Relaxed structures from a DFT study of B on Zr's site in PbZrO3 (Pbam)

They can include metastable forms and reference structures, such as a clean host or a free molecule. Learned potentials proposed many of the starting structures, and made any amorphous part.

A periodic cell (1 B, 48 O, 16 Pb and 15 Zr atoms, charge +1), relaxed in DD-RSH-CAM with forces of up to 0.28 eV/Å left:
80
Lattice="-5.9157 0 8.2202 5.9157 0 8.2202 0 11.8259 0" pbc="T T T"
B 0.576 4.659 1.246
O 0.069 3.458 1.683
O 0.051 5.828 1.78
O -0.201 9.024 1.847
Zr -1.38 7.352 1.962
O 0.08 0.163 2.318
Pb -1.248 4.272 3.548
O -1.236 1.864 4.104
O -1.472 7.585 4.085
Pb 1.894 7.654 4.064
O 1.246 10.044 4.099
Pb 1.104 1.287 4.161
Pb -1.115 10.124 4.245
O 1.401 3.918 4.282
O 3.268 5.452 5.648
O -2.98 0.034 5.942
O 0.043 0.05 5.902
Zr -1.388 7.287 6.138
O 2.703 8.629 6.115
Zr -4.335 10.374 6.139
O 3.01 11.751 6.058
Zr -1.613 1.516 6.187
Zr 4.341 1.454 6.231
O 0.137 6.019 6.17
Zr 1.569 10.342 6.21
Zr 1.287 4.385 6.252
O -2.991 5.987 6.266
O -3.071 8.828 6.321
O -0.239 9.05 6.264
O -2.986 2.984 6.49
O 0.018 2.883 6.573
O 2.898 2.87 6.569
Pb 4.13 4.389 7.807
Pb -4.123 7.359 7.914
Pb -1.207 10.067 8.141
O -1.288 1.151 8.244
Pb 1.11 1.561 8.165
O 1.823 4.836 8.218
O 4.077 7.252 8.161
Pb 4.836 10.191 8.197
O 1.22 10.462 8.238
O -4.702 10.568 8.206
O 4.672 1.294 8.272
Pb -4.784 1.886 8.322
Pb 1.684 7.309 8.298
O -1.624 7.413 8.267
O -4.433 4.678 8.43
Pb -1.974 4.367 8.584
O 0.153 2.955 9.94
Zr -1.499 1.354 10.232
O -2.739 2.957 10.174
O 2.754 8.665 10.23
O -0.204 9.122 10.197
Zr -4.34 10.358 10.236
Zr 4.279 1.331 10.285
O 3.152 3.078 10.258
Zr 1.504 4.417 10.29
O 0.381 6.22 10.276
Zr -1.305 7.385 10.3
O -3.136 8.715 10.298
Zr 1.537 10.303 10.308
O -2.875 11.739 10.477
O 2.922 11.802 10.451
O 3.101 5.907 10.557
O -2.371 5.63 10.663
O 0.064 0.129 10.779
Pb -2.514 4.097 12.042
Pb 1.872 7.263 12.085
O 1.467 4.378 12.342
O -1.535 7.707 12.34
O 1.292 10.064 12.349
Pb -1.121 10.257 12.325
Pb 1.179 1.4 12.421
O -1.494 2.231 12.413
O -0.002 0.124 13.973
Zr 1.457 4.463 14.3
Zr -1.367 7.344 14.333
O 0.126 6.038 14.5
O -0.191 9.006 14.591
O 0.064 2.965 14.717

A periodic cell (1 B, 48 O, 16 Pb and 15 Zr atoms, net moment 1 μB), relaxed in DD-RSH-CAM with forces of up to 0.11 eV/Å left:
80
Lattice="-5.9157 0 8.2202 5.9157 0 8.2202 0 11.8259 0" pbc="T T T"
B 0.514 4.61 1.281
O 0.038 3.419 1.79
O 0.009 5.793 1.778
Zr -1.395 7.353 1.988
O -0.191 9.013 1.965
O 0.111 0.179 2.341
Pb -1.361 4.245 3.577
Pb 1.877 7.667 3.975
O -1.221 1.859 4.114
O -1.571 7.511 4.111
O 1.293 10.043 4.108
Pb 1.091 1.408 4.187
Pb -1.088 10.171 4.23
O 1.532 4.154 4.25
O 0.043 0.03 5.814
O -2.9 11.804 6.039
Zr -1.444 7.309 6.145
Zr -4.338 10.409 6.147
O 2.995 11.801 6.063
Zr -1.577 1.494 6.201
Zr 4.393 1.451 6.176
Zr 1.325 4.468 6.201
O 2.699 8.702 6.188
O -0.249 9.037 6.245
Zr 1.565 10.418 6.191
O 3.057 3.005 6.349
O 0.051 6.004 6.275
O -3.111 8.777 6.334
O 0.093 2.857 6.432
O -3.001 5.933 6.439
O 2.951 5.904 6.359
O -2.935 2.996 6.594
Pb 4.038 4.357 7.874
Pb 1.815 7.417 7.938
Pb -4.065 7.458 8.053
O -1.157 1.2 8.212
Pb 1.18 1.797 8.21
O 4.215 7.557 8.205
Pb -1.179 10.031 8.174
Pb 4.804 10.068 8.177
O -4.694 10.438 8.221
O 1.238 10.377 8.226
O 4.654 1.39 8.259
Pb -4.751 1.938 8.318
O 1.693 4.345 8.282
O -1.619 7.531 8.274
Pb -1.981 4.359 8.362
O -4.548 4.548 8.426
O -2.72 2.884 10.038
Zr -1.468 1.292 10.223
O 0.216 2.823 10.153
Zr 4.312 1.346 10.26
O 3.16 3.05 10.347
Zr 1.475 4.457 10.334
Zr -1.299 7.361 10.295
O -3.179 8.705 10.283
O 2.782 8.677 10.306
O -0.175 9.073 10.255
Zr 1.561 10.33 10.282
Zr -4.367 10.392 10.251
O -2.635 5.771 10.398
O 3.055 5.886 10.449
O 0.234 6.075 10.372
O -2.853 11.693 10.4
O 2.98 11.782 10.409
O 0.103 0.014 10.704
Pb -2.391 4.122 11.786
Pb 1.862 7.44 12.052
Pb 1.065 1.565 12.301
O -1.346 1.867 12.318
O -1.66 7.603 12.346
Pb -1.053 10.285 12.346
O 1.58 4.302 12.393
O 1.343 10.022 12.353
O 0.023 0.039 14.045
Zr 1.415 4.477 14.334
Zr -1.379 7.338 14.339
O 0.008 5.939 14.427
O -0.2 9.014 14.526
O 0.127 2.888 14.626

A periodic cell (1 B, 48 O, 16 Pb and 15 Zr atoms, charge -1), relaxed in DD-RSH-CAM with forces of up to 0.11 eV/Å left:
80
Lattice="-5.9157 0 8.2202 5.9157 0 8.2202 0 11.8259 0" pbc="T T T"
O -0.14 8.899 1.946
O 0.065 0.113 2.068
O 0.106 3.369 2.068
Zr -1.402 7.314 2.138
O -0.008 5.734 2.271
B 0.51 4.532 2.708
O 1.308 4.444 3.835
O -1.303 1.68 4.068
O -1.651 7.537 4.1
O 1.293 10.132 4.057
Pb 1.859 7.689 4.174
Pb -1.886 4.177 4.345
Pb -1.079 10.172 4.322
Pb 1.162 1.558 4.403
O 2.952 2.978 5.804
O 0.051 0.008 5.874
O 3.002 0.011 6.033
O -2.845 2.989 6.043
O -2.97 5.931 5.955
O 2.91 5.91 5.96
O 2.835 8.79 6.003
O 0.178 2.808 6.102
O -3.138 8.753 6.057
O -0.171 9.002 6.099
O -2.941 11.783 6.071
Zr -1.566 1.409 6.166
Zr 4.364 1.556 6.193
Zr 1.428 4.509 6.185
O -0.028 5.886 6.159
Zr -1.397 7.328 6.212
Zr -4.349 10.368 6.219
Zr 1.603 10.392 6.19
O 1.686 4.244 8.146
O -4.174 4.356 8.058
O -1.21 1.422 8.151
O 4.525 1.773 8.226
O -1.696 7.486 8.199
O 4.304 7.509 8.195
O -4.672 10.239 8.209
O 1.349 10.297 8.166
Pb 1.126 1.729 8.258
Pb 4.807 9.941 8.279
Pb -1.034 10.211 8.391
Pb -1.939 4.43 8.464
Pb 1.823 7.424 8.542
Pb 4.253 4.247 8.589
Pb -4.505 2.196 8.746
Pb -4.039 7.232 8.664
O 2.986 5.902 10.037
O -0.04 8.932 10.03
O 0.204 2.807 10.121
O -2.714 2.917 10.1
O -2.749 5.896 10.092
O 0.039 11.709 10.117
O 3.173 3.113 10.225
O 0.116 5.949 10.177
O -3.134 8.71 10.242
O 2.836 8.694 10.173
Zr -4.368 10.442 10.244
O -2.885 11.754 10.187
Zr -1.423 1.315 10.291
Zr 4.345 1.342 10.288
Zr 1.43 4.419 10.276
Zr -1.308 7.384 10.315
Zr 1.586 10.348 10.322
O 2.98 11.799 10.282
Pb -2.249 4.331 11.905
O -1.216 1.514 12.278
O 1.681 4.31 12.268
O -1.624 7.494 12.292
O 1.275 10.194 12.316
Pb 1.123 1.535 12.638
Pb 1.812 7.491 12.657
Pb -1.143 10.359 12.68
O -0.013 11.823 14.17
O 0.141 2.852 14.274
Zr 1.343 4.503 14.334
O 0.063 6.016 14.278
Zr -1.461 7.279 14.371
O -0.235 9.026 14.363

A periodic cell (1 B, 48 O, 16 Pb and 15 Zr atoms, charge -2, net moment 1 μB), relaxed in DD-RSH-CAM with forces of up to 0.10 eV/Å left:
80
Lattice="-5.9157 0 8.2202 5.9157 0 8.2202 0 11.8259 0" pbc="T T T"
O -0.163 8.968 1.959
O 0.102 3.416 2.098
Zr -1.455 7.338 2.091
O -0.003 5.813 2.157
O 0.104 0.239 2.275
B 0.411 4.608 2.711
O 1.022 4.635 3.93
Pb 1.917 7.206 4.012
O -1.334 1.783 4.09
O -1.598 7.56 4.097
O 1.285 10.218 4.081
Pb 1.09 1.331 4.17
Pb -1.876 4.193 4.347
Pb -1.053 10.136 4.254
O 0.031 0.046 5.807
O -2.954 5.939 5.926
O 2.907 5.974 5.853
O -2.971 11.823 6.019
O 3.001 0.01 6.073
Zr 1.45 4.447 6.074
O -3.11 8.778 6.069
O 2.913 8.838 6.129
Zr -1.552 1.402 6.167
O 0.182 2.837 6.248
O -2.753 3.066 6.172
O 0.019 5.909 6.209
Zr -1.396 7.285 6.203
O -0.202 9.037 6.202
Zr 1.637 10.33 6.159
Zr -4.351 10.367 6.222
Zr 4.392 1.487 6.252
O 3.076 3.007 6.33
Pb 1.165 1.686 8.12
O -4.116 4.523 8.082
O 1.704 4.499 8.127
O -1.191 1.25 8.163
O -1.715 7.394 8.2
O 4.368 7.487 8.193
Pb 4.788 9.932 8.227
Pb -1.089 10.104 8.21
O -4.708 10.394 8.208
O 1.238 10.485 8.17
O 4.657 1.627 8.282
Pb 4.066 4.214 8.382
Pb -1.828 4.32 8.42
Pb 1.732 7.218 8.51
Pb -4.136 6.931 8.63
Pb -4.564 2.286 8.752
O 0.176 2.835 9.962
O -2.662 2.935 10.023
O -0.095 8.989 9.984
O 3.089 3.063 10.109
O 2.977 5.905 10.084
O 0.176 6.049 10.066
O 2.806 8.687 10.162
O -3.065 8.804 10.217
Zr -4.323 10.344 10.245
Zr -1.429 1.273 10.257
Zr 4.308 1.352 10.296
Zr 1.39 4.398 10.271
O -2.889 6.051 10.343
Zr -1.33 7.399 10.285
Zr 1.556 10.336 10.269
O -2.923 11.794 10.302
O 3.006 11.752 10.317
O 0.087 11.79 10.476
Pb -2.014 4.08 11.993
O -1.29 1.735 12.3
O 1.692 4.268 12.268
O -1.51 7.617 12.296
O 1.286 10.049 12.307
Pb -1.109 10.228 12.546
Pb 1.082 1.476 12.585
Pb 1.83 7.574 12.606
O 0.009 11.824 14.048
Zr 1.355 4.495 14.318
O 0.061 5.992 14.314
O 0.198 2.836 14.368
Zr -1.452 7.311 14.364
O -0.202 9.038 14.405

A periodic cell (1 B, 48 O, 16 Pb and 15 Zr atoms, charge -3), relaxed in DD-RSH-CAM with forces of up to 0.11 eV/Å left:
80
Lattice="-5.9157 0 8.2202 5.9157 0 8.2202 0 11.8259 0" pbc="T T T"
O -0.11 8.86 1.957
O 0.125 2.685 2.123
O -0.037 5.938 2.078
O -0.062 11.564 2.11
B 1.01 5.514 2.845
Pb 1.558 1.993 3.805
Pb -1.766 4.71 3.993
O -1.394 1.243 4.103
O 0.768 5.045 4.09
O -1.634 7.19 4.139
O 1.415 10.146 4.12
Pb -1.109 10.681 4.051
Pb 1.839 7.798 4.216
Zr 1.474 4.462 6.04
O -2.786 5.675 6.043
Zr -1.474 1.521 6.125
O -3.073 8.707 6.096
O -0.07 11.58 6.079
O 3.101 11.807 6.092
Zr 4.453 1.529 6.234
O -2.832 2.925 6.19
O 0.152 2.865 6.222
O 2.844 5.971 6.188
Zr -1.477 7.384 6.194
O 2.789 8.748 6.212
Zr -4.316 10.392 6.236
Zr 1.664 10.49 6.176
O -2.827 11.705 6.181
O -0.023 8.748 6.399
O 3.093 2.976 6.546
O -0.021 5.897 6.511
Pb 1.569 7.379 7.795
Pb -1.764 4.591 7.898
Pb -1.112 10.551 7.918
O -4.182 4.458 8.058
O -1.166 1.161 8.186
O 4.717 1.19 8.226
Pb 1.428 1.917 8.206
O 1.633 4.362 8.197
O 4.272 7.305 8.209
O -4.627 10.362 8.224
O 1.312 10.431 8.216
O -1.922 7.047 8.31
Pb 4.008 4.461 8.392
Pb 4.857 10.508 8.469
Pb -4.442 2.257 8.574
Pb -4.308 7.042 8.64
O 3.059 2.918 9.987
O 0.207 2.784 10.091
Zr -1.348 1.33 10.233
O -0.02 5.985 10.177
Zr 4.397 7.476 10.232
O -3.199 8.598 10.238
O -0.11 8.942 10.215
Zr 1.581 10.387 10.233
Zr 4.421 1.482 10.267
O -2.849 2.695 10.265
Zr 1.297 4.523 10.275
O 3.044 5.703 10.267
Zr -1.353 7.508 10.295
Zr -4.262 10.372 10.26
O -2.752 11.635 10.253
O 3.104 11.653 10.271
O 2.798 8.705 10.412
O -3.633 5.76 10.618
O 0.118 11.756 10.634
Pb -2.171 4.206 11.919
O 1.611 4.222 12.248
O -1.283 1.675 12.333
O -1.72 7.474 12.308
O 1.396 10.059 12.346
Pb 1.756 7.776 12.398
Pb 1.159 1.654 12.494
Pb -0.996 10.434 12.49
O 0.089 11.799 14.058
Zr 1.368 4.499 14.29
O 0.039 5.969 14.322
O -0.119 8.956 14.31
O 0.184 2.834 14.361
Zr -1.359 7.388 14.398

A periodic cell (1 B, 48 O, 16 Pb and 15 Zr atoms, charge -4, net moment 1 μB), relaxed in DD-RSH-CAM with forces of up to 0.21 eV/Å left:
80
Lattice="-5.9157 0 8.2202 5.9157 0 8.2202 0 11.8259 0" pbc="T T T"
B 0.238 4.201 1.51
O 0.047 2.967 2.048
O -0.337 5.318 2.033
Zr -1.236 7.321 2.023
O -0.299 9.213 1.962
O 0.09 0.193 2.325
Pb 1.638 7.395 3.6
Pb -1.757 4.4 3.866
Pb -1.108 10.134 4.039
Pb 1.04 1.693 4.084
O -1.481 7.724 4.055
O 1.246 10.125 4.102
O -1.319 1.722 4.168
O 1.618 4.238 4.237
O -2.934 5.985 5.618
O 0.091 0.116 6.039
O 2.97 0.004 6.09
Zr 4.392 1.423 6.139
Zr 1.328 4.556 6.147
O -0.045 5.971 6.137
Zr 1.551 10.395 6.117
O -2.969 0.043 6.161
Zr -1.563 1.433 6.196
Zr -1.498 7.386 6.167
O -3.006 8.864 6.211
O -0.178 9.06 6.227
Zr -4.334 10.346 6.193
O 0.152 2.868 6.32
O 3.072 2.981 6.322
O 3.019 5.891 6.299
O 2.884 8.827 6.407
O -2.875 3.072 6.588
Pb 4.027 4.406 7.797
Pb 1.165 1.655 8.009
Pb 1.947 7.614 8.13
Pb -1.145 10.04 8.122
O -1.131 1.278 8.224
O 4.701 1.419 8.238
Pb -4.758 1.805 8.227
O -1.461 7.572 8.232
Pb 4.814 10.175 8.163
O 1.246 10.38 8.214
O -4.683 10.547 8.241
Pb -1.887 4.419 8.28
O 1.703 4.428 8.259
O 4.285 7.375 8.268
O -4.976 4.267 8.557
Pb -4.205 6.642 8.556
O -2.608 3.046 10.051
Zr -1.471 1.388 10.241
O 0.268 2.771 10.237
O 2.83 8.736 10.17
O -0.148 9.114 10.21
Zr 4.343 1.432 10.273
O 3.145 3.095 10.347
Zr 1.424 4.413 10.267
Zr -1.281 7.425 10.293
Zr -4.34 10.44 10.256
Zr 1.588 10.372 10.271
O 2.991 11.818 10.334
O -2.909 0 10.373
O 0.122 5.98 10.351
O -2.847 6.073 10.421
O -3.078 8.841 10.367
O 0.079 0.002 10.615
O 3.009 5.944 10.629
Pb -2.185 4.334 11.871
Pb 1.916 7.375 12.171
Pb 1.066 1.575 12.307
O -1.303 1.712 12.323
O 1.343 10.132 12.345
Pb -1.015 10.298 12.283
O 1.571 4.2 12.38
O -1.319 7.628 12.357
O 0.003 11.824 14.131
Zr 1.46 4.482 14.339
Zr -1.368 7.384 14.32
O 0.205 2.833 14.489
O 0.05 5.92 14.5
O -0.148 9.02 14.577

A periodic cell (1 B, 48 O, 16 Pb and 15 Zr atoms, charge -5), relaxed in DD-RSH-CAM with forces of up to 0.16 eV/Å left:
80
Lattice="-5.9157 0 8.2202 5.9157 0 8.2202 0 11.8259 0" pbc="T T T"
B 0.252 4.128 1.427
O -0.273 5.281 1.889
O -0.32 9.229 1.94
Zr -1.149 7.28 2.049
O 0.084 2.928 2.07
O 0.039 0.119 2.353
Pb 1.581 7.335 3.654
Pb -1.823 4.41 3.919
Pb -1.092 10.25 3.91
O -1.496 7.699 4.045
Pb 1.061 1.807 4.067
O 1.23 10.074 4.099
O -1.322 1.728 4.163
O 1.625 4.23 4.249
O -2.949 5.982 5.664
O 0.033 0.036 6.013
O 2.964 0.001 6.037
Zr 4.368 1.437 6.139
O -0.07 5.949 6.1
O -3.034 8.839 6.146
Zr 1.532 10.402 6.113
O -2.988 0.046 6.159
Zr -1.548 1.427 6.192
Zr -4.452 4.53 6.231
Zr 1.321 4.57 6.168
Zr -1.469 7.417 6.165
Zr -4.331 10.342 6.203
O 0.19 2.83 6.286
O 3.072 2.981 6.325
O 3.015 5.867 6.348
O -0.128 9 6.342
O -2.877 3.023 6.525
O 2.92 8.866 6.489
Pb 4.017 4.426 7.844
Pb 1.162 1.747 8.103
O -1.123 1.288 8.23
O 4.706 1.435 8.23
Pb -4.743 1.743 8.152
O -1.615 7.458 8.219
Pb -1.084 10.122 8.153
Pb 4.783 10.138 8.155
O -4.654 10.509 8.238
O 1.269 10.499 8.206
O 1.666 4.368 8.273
Pb -1.961 4.471 8.284
O 4.34 7.382 8.28
Pb 1.984 7.667 8.252
O -5.055 4.062 8.423
Pb -4.113 6.811 8.554
O -0.089 9.06 10.035
O -2.632 3.046 10.085
O 2.81 8.783 10.153
Zr -1.49 1.389 10.256
Zr 4.355 1.447 10.272
O 0.266 2.778 10.28
O 3.139 3.081 10.339
Zr 1.416 4.453 10.296
Zr -1.288 7.458 10.317
Zr -4.324 10.402 10.257
Zr 1.56 10.422 10.271
O -2.953 0.021 10.362
O 3 0.002 10.356
O 0.129 5.992 10.353
O -2.815 6.056 10.406
O -3.023 8.846 10.368
O 3.033 5.915 10.6
O 0.019 11.789 10.57
Pb -2.178 4.361 11.86
Pb 1.942 7.458 12.203
O -1.323 1.682 12.324
O -1.177 7.65 12.35
O 1.306 10.112 12.336
Pb 1.088 1.725 12.378
O 1.624 4.183 12.403
Pb -1.009 10.365 12.399
O -0.032 11.776 14.139
Zr -1.419 7.386 14.307
O 0.232 2.769 14.401
O 0.004 5.904 14.502
O -0.156 9.013 14.571

A periodic cell (1 B, 48 O, 16 Pb and 15 Zr atoms, net moment 1 μB), relaxed in DD-RSH-CAM with forces of up to 0.11 eV/Å left:
80
Lattice="-5.9157 0 8.2202 5.9157 0 8.2202 0 11.8259 0" pbc="T T T"
O -0.112 8.886 1.904
O 0.155 3.295 2.111
Zr -1.471 7.283 2.085
O 0.061 0.12 2.319
O -0.047 5.687 2.33
B 0.489 4.471 2.736
O 1.271 4.441 3.887
Pb 1.076 1.438 4.123
O -1.345 1.754 4.112
Pb 1.7 7.139 4.095
O -1.631 7.617 4.106
O 1.359 10.117 4.079
Pb -0.983 10.175 4.14
Pb -1.917 4.32 4.286
O 0.061 0.005 5.767
O -2.994 5.888 5.781
O 2.839 5.989 5.788
O 3.033 0.009 6.07
O -0.063 5.859 6.061
O -2.913 11.819 6.101
Zr -1.481 1.397 6.179
Zr 4.412 1.532 6.165
O 0.24 2.785 6.247
Zr 1.421 4.439 6.159
Zr -1.434 7.335 6.173
O -3.15 8.704 6.199
Zr -4.318 10.4 6.232
Zr 1.63 10.39 6.151
O 3.103 3.077 6.252
O -0.206 8.973 6.306
O -2.623 3.136 6.374
O 2.81 8.783 6.413
O -4.177 4.601 8.045
O -1.057 1.149 8.181
Pb 1.25 1.609 8.203
Pb -2.022 4.448 8.158
O 1.674 4.545 8.173
O -1.818 6.854 8.202
O 4.244 7.217 8.211
Pb -1.076 10.274 8.246
O -4.698 10.492 8.226
O 1.237 10.585 8.177
O 4.763 1.631 8.27
Pb 1.863 7.523 8.251
Pb 4.859 10.072 8.258
Pb 4.09 4.228 8.374
Pb -4.709 2.17 8.468
Pb -4.166 7.117 8.679
O -2.458 3.134 9.877
O -0.032 8.885 9.904
O -2.979 8.836 9.967
O 0.326 2.701 10.12
O 3.128 3.058 10.079
O 2.861 8.731 10.068
Zr -1.401 1.348 10.25
Zr -4.264 10.384 10.246
O -2.939 0.052 10.317
Zr 4.314 1.389 10.307
Zr 1.39 4.45 10.262
Zr -1.364 7.426 10.339
Zr 1.566 10.337 10.278
O 2.961 11.813 10.308
O -0.175 5.733 10.42
O 2.933 5.875 10.372
O -3.029 6.154 10.538
O 0.019 11.71 10.505
Pb -2.069 4.419 11.771
O -1.254 1.711 12.299
O 1.661 4.075 12.296
O -1.556 7.714 12.308
O 1.336 10.045 12.326
Pb 1.118 1.574 12.409
Pb 1.822 7.591 12.555
Pb -1.067 10.381 12.556
O 0.014 11.801 14.079
O -0.039 5.976 14.189
Zr 1.288 4.565 14.283
Zr -1.471 7.369 14.34
O 0.266 2.806 14.461
O -0.23 9.031 14.497

A periodic cell (48 O, 16 Pb and 16 Zr atoms), relaxed in DD-RSH-CAM with forces of up to 0.15 eV/Å left:
80
Lattice="-5.9157 0 8.2202 5.9157 0 8.2202 0 11.8259 0" pbc="T T T"
O 0.052 0.067 1.905
O 0.158 2.885 1.895
O -0.202 9.005 1.941
O -0.021 5.914 1.985
Zr 1.402 4.51 2.072
Zr -1.408 7.351 2.073
O 1.272 10.161 4.048
O -1.269 1.68 4.071
O 1.671 4.28 4.073
O -1.686 7.56 4.069
Pb 1.86 7.659 4.208
Pb 1.136 1.63 4.334
Pb -1.836 4.241 4.294
Pb -1.111 10.166 4.3
O 0.006 0.002 5.914
O -2.968 5.933 5.929
O 3.131 3.039 6.024
O 2.991 5.878 5.99
O 2.797 8.783 5.999
O 2.955 11.824 6.045
O -2.954 -0.001 6.066
O 0.224 2.813 6.098
O -2.761 3.083 6.061
O -0.012 5.889 6.101
O -3.181 8.727 6.097
O -0.185 8.983 6.051
Zr -1.548 1.422 6.167
Zr 4.367 1.422 6.193
Zr 1.422 4.504 6.176
Zr -1.39 7.329 6.171
Zr -4.367 10.414 6.16
Zr 1.545 10.393 6.185
O -1.249 1.574 8.166
O 4.623 1.591 8.187
O 1.697 4.249 8.176
O -4.221 4.35 8.178
O -1.712 7.477 8.169
O 4.265 7.585 8.175
O -4.646 10.179 8.171
O 1.29 10.263 8.175
Pb 1.118 1.708 8.333
Pb -4.062 7.621 8.33
Pb 4.759 10.053 8.322
Pb -1.864 4.279 8.427
Pb -4.789 1.629 8.488
Pb 4.111 4.284 8.477
Pb 1.769 7.514 8.525
Pb -1.092 10.242 8.464
O 2.958 5.927 10.023
O 0.179 2.841 10.145
O -2.806 3.029 10.128
O -2.912 5.862 10.124
O 0.052 5.94 10.145
O 2.776 8.753 10.142
O -0.144 8.943 10.092
O -0.031 11.772 10.099
O 3.162 3.094 10.184
O -3.153 8.737 10.177
O -2.95 11.807 10.158
O 2.964 0.002 10.255
Zr -1.542 1.412 10.278
Zr 4.366 1.413 10.288
Zr 1.413 4.466 10.281
Zr -1.406 7.325 10.272
Zr -4.387 10.416 10.262
Zr 1.562 10.41 10.299
O -1.267 1.618 12.278
O 1.686 4.295 12.277
O -1.662 7.542 12.276
O 1.27 10.185 12.296
Pb 1.097 1.63 12.535
Pb -1.854 4.249 12.535
Pb 1.823 7.493 12.6
Pb -1.134 10.193 12.567
O -0.003 0 14.167
O 0.176 2.854 14.258
O 0.032 5.95 14.279
O -0.216 9.008 14.31
Zr 1.411 4.488 14.399
Zr -1.439 7.317 14.389

A periodic cell (1 B, 48 O, 16 Pb and 15 Zr atoms, charge -1), relaxed in r2SCAN with forces of up to 0.18 eV/Å left:
80
Lattice="-5.9157 0 8.2202 5.9157 0 8.2202 0 11.8259 0" pbc="T T T"
O -0.115 8.915 1.899
O 0.08 3.314 2.037
O 0.109 0.15 2.148
Zr -1.393 7.328 2.129
O 0.018 5.708 2.257
B 0.525 4.476 2.688
O 1.298 4.362 3.834
O -1.307 1.756 4.091
O -1.614 7.6 4.102
O 1.286 10.062 4.069
Pb 1.831 7.583 4.172
Pb 1.203 1.556 4.327
Pb -1.126 10.233 4.287
Pb -1.864 4.257 4.367
O 0.049 0.016 5.803
O 2.96 2.974 5.831
O 2.959 5.861 5.798
O -2.944 5.889 5.885
O -2.913 11.764 6.004
O 3.023 11.797 5.986
O -2.85 3.008 6.143
O -0.004 5.918 6.082
O -3.184 8.696 6.123
O 2.768 8.719 6.119
Zr -1.545 1.435 6.168
Zr 4.383 1.534 6.199
O 0.178 2.805 6.165
Zr 1.423 4.485 6.166
Zr -1.418 7.358 6.214
O -0.229 9.059 6.201
Zr -4.361 10.359 6.218
Zr 1.57 10.372 6.182
O 1.737 4.377 8.137
O -4.209 4.468 8.122
O -1.173 1.248 8.164
O 4.572 1.72 8.233
O -1.75 7.305 8.203
O 4.321 7.392 8.2
O -4.693 10.371 8.21
O 1.328 10.526 8.176
Pb 1.188 1.607 8.258
Pb 4.782 10.026 8.268
Pb -1.107 10.341 8.376
Pb -1.906 4.47 8.507
Pb 1.762 7.362 8.525
Pb 4.261 4.294 8.557
Pb -4.507 2.161 8.666
Pb -4.141 7.103 8.652
O 0.001 8.912 9.928
O 0.178 2.809 10.047
O -2.755 2.918 10.086
O 2.999 5.889 10.127
O 2.864 8.709 10.117
O 3.146 3.097 10.18
O -2.804 5.887 10.226
O 0.099 5.954 10.19
O -3.109 8.725 10.186
O -2.865 11.746 10.234
Zr -1.435 1.353 10.309
Zr 4.382 1.392 10.306
Zr 1.427 4.403 10.273
Zr -1.35 7.423 10.3
Zr 1.599 10.345 10.316
Zr -4.354 10.409 10.252
O 0.041 11.717 10.267
O 3.001 11.819 10.332
Pb -2.158 4.334 11.984
O -1.215 1.605 12.295
O 1.66 4.235 12.281
O -1.591 7.618 12.297
O 1.278 10.098 12.319
Pb 1.183 1.533 12.603
Pb 1.753 7.463 12.616
Pb -1.182 10.37 12.597
O 0.002 0.01 14.123
O 0.111 6.062 14.213
O 0.157 2.841 14.35
Zr 1.348 4.496 14.358
Zr -1.462 7.298 14.38
O -0.28 9.066 14.415

A periodic cell (1 B, 48 O, 16 Pb and 15 Zr atoms, charge -5), relaxed in r2SCAN with forces of up to 0.46 eV/Å left:
80
Lattice="-5.9157 0 8.2202 5.9157 0 8.2202 0 11.8259 0" pbc="T T T"
B 0.3 4.126 1.474
O -0.363 9.277 1.876
O -0.283 5.268 1.982
Zr -1.167 7.312 2.043
O 0.147 2.894 2.062
O 0.059 0.129 2.434
Pb 1.549 7.348 3.699
Pb -1.158 10.306 3.942
Pb -1.744 4.44 3.968
Pb 1.145 1.72 4.058
O -1.488 7.769 4.057
O 1.231 9.98 4.089
O -1.369 1.786 4.159
O 1.619 4.184 4.203
O -2.938 5.966 5.634
O -0.002 11.817 5.898
O 2.959 0.012 5.986
O -0.068 5.927 6.001
O -3.024 0.067 6.137
Zr 4.384 1.489 6.146
Zr 1.529 10.374 6.107
Zr -1.539 1.446 6.181
Zr -4.428 4.522 6.249
Zr 1.341 4.523 6.153
O 3.033 5.842 6.213
Zr -1.468 7.422 6.167
Zr -4.368 10.329 6.197
O 0.184 2.8 6.331
O -3.023 8.848 6.26
O 3.03 2.977 6.356
O -0.088 8.981 6.414
O -2.867 3.015 6.552
O 2.929 8.874 6.557
Pb 4.072 4.52 7.888
Pb 1.239 1.621 8.125
Pb -1.146 10.227 8.144
Pb 4.678 10.265 8.132
O -1.097 1.144 8.227
O 4.731 1.343 8.235
Pb -4.64 1.71 8.185
O -1.566 7.325 8.215
O -4.686 10.662 8.234
O 1.251 10.716 8.201
Pb -1.933 4.561 8.299
O 1.686 4.551 8.272
O 4.296 7.172 8.266
Pb 1.887 7.522 8.258
O -5.008 4.152 8.454
Pb -4.204 6.804 8.555
O -0.064 9.046 9.939
O -2.658 3.051 10.036
O 2.822 8.755 10.08
Zr -1.49 1.422 10.247
O 0.293 2.736 10.22
Zr -4.359 10.386 10.239
Zr 4.371 1.47 10.277
O 3.163 3.103 10.254
Zr 1.441 4.447 10.305
Zr -1.324 7.461 10.293
O -2.994 8.867 10.288
Zr 1.56 10.386 10.268
O -2.968 0.033 10.427
O 3.003 0.001 10.39
O -2.844 6.035 10.401
O 0.147 6.013 10.416
O 3.025 5.938 10.635
O -0.002 11.765 10.656
Pb -2.138 4.366 11.898
Pb 1.848 7.4 12.203
O -1.347 1.773 12.316
O -1.145 7.71 12.341
O 1.321 10.038 12.332
Pb -1.102 10.407 12.347
Pb 1.144 1.664 12.384
O 1.618 4.134 12.41
O -0.061 11.771 14.061
Zr -1.439 7.401 14.303
O 0.246 2.756 14.442
O 0.024 5.918 14.468
O -0.147 9 14.672
